DFT results

trigonal Cu2Mg2P4Sr3 in P-3m1; r²SCAN+SOC; E_form -1.04 eV atom⁻¹
hexagonal FLi in P63/mmc; WC; mean atomic volume 9.5 A^3/atom [observed: FLi (Fm-3m): volume 8.17 Å³/atom (diffraction)]
tetragonal Pt4Ti3 in I4/mmm; r2SCAN meta-GGA; lowest q = 0 optical phonon frequency ν_opt (minus sign if imaginary) 62.83 cm⁻¹
rhombohedral F3NO4Sn3 in R3; r2SCAN meta-GGA; static ε_r 13.4